{"compound": "In2PSb", "space_group": "Pmc21", "method": "PET-MAD-S 1.6 (machine-learned potential)", "enthalpy of formation [eV per atom]": -0.26}
{"compound": "SrCaSn2O6", "space_group": "P4/mmm, #123", "method": "MACE-MPA-0 (machine-learned potential)", "enthalpy of formation [eV per atom]": -2.28}
{"compound": "VMoPt8", "space_group": "P4/m, #83", "method": "BLYP", "electronic DOS in a window of about ±0.2 eV centered on the Fermi energy [states/eV per atom]": 1.096}
{"compound": "Sc2Cu2Al2InSn", "space_group": "Cmmm, #65", "system": "(100)-plane biaxial strain: +2.25%", "method": "DFT (r2SCAN)", "atomic volume [Å3/atom]": 18.3}
{"compound": "Cd5HgSSe5", "space_group": "P3m1, #156", "method": "Stillinger-Weber (force field)", "atomic volume [Å3/atom]": 27.2}
{"compound": "Cd3ZnSe4", "space_group": "R3m, #160", "method": "DFT (PBEsol)", "electron effective mass m* [m0]": 0.06}
{"compound": "Te2O2SeS", "space_group": "Pm, #6", "system": "(001)-plane biaxial strain: -1%", "method": "HSE06+D3", "atomic volume [Å3/atom]": 20.2}
{"compound": "SrBa2Te3", "space_group": "P-3m1, #164", "method": "optB88-vdW", "direction-averaged hole mass mh (harmonic mean) [m0]": 0.362}
{"compound": "MoFeIr2", "space_group": "Pmmm", "system": "on the lattice of CrFeIr2", "method": "DFT (PBEsol)", "incompressibility [GPa]": 422}
{"compound": "Si5CSn4", "space_group": "R3m, #160", "system": "under 1.5 GPa", "method": "DFT (r2SCAN)", "relative volume change [%]": -1.913}
{"compound": "Pb2TiSnO6", "space_group": "P4/mmm, #123", "method": "TPSS", "remark": "doubtful", "electron effective mass m* [m0]": 0.72}
{"compound": "Rb2LaReN4", "space_group": "I-4, #82", "system": "keeping the K2LaReN4 lattice", "method": "DFT (r2SCAN)", "electron effective mass m* [m0]": 0.74}
{"compound": "CsAuHgSe2", "space_group": "Cmme, #67", "system": "keeping the CsAuHgS2 lattice", "method": "mBJ", "theoretical lowest direct bandgap [eV]": 1.900}
{"compound": "Au4Si2TeSe5", "space_group": "Cm, #8", "method": "DFT (r2SCAN)", "volumetric mass density [g/cm^3]": 7.062, "average nearest-neighbor distance [Å]": 2.383, "unit-cell parameter a [Å]": 8.627, "lattice constant b [Å]": 12.36, "c [Å]": 6.848, "β (conventional cell) [°]": 118.3}
{"compound": "SrTaO3", "space_group": "I4/mcm, #140", "system": "+0.5% axial strain in the [110] direction", "method": "DFT (r2SCAN)", "electronic DOS in a window of about ±0.2 eV centered on the Fermi energy [states/eV per atom]": 0.243, "elastic strain energy [meV atom⁻¹]": 0.279, "applied uniaxial stress (σ > 0 for tension) [GPa]": 1.585}
{"compound": "CH3Cl3Sn", "space_group": "Pnma, #62", "system": "under 2 GPa", "method": "r2SCAN+D3(BJ)", "atomic volume [Å3/atom]": 16.7, "lab value": "CH3Cl3Sn (Pnma) at ambient pressure: volume = 20.38 Å³/atom (293 K, diffraction)"}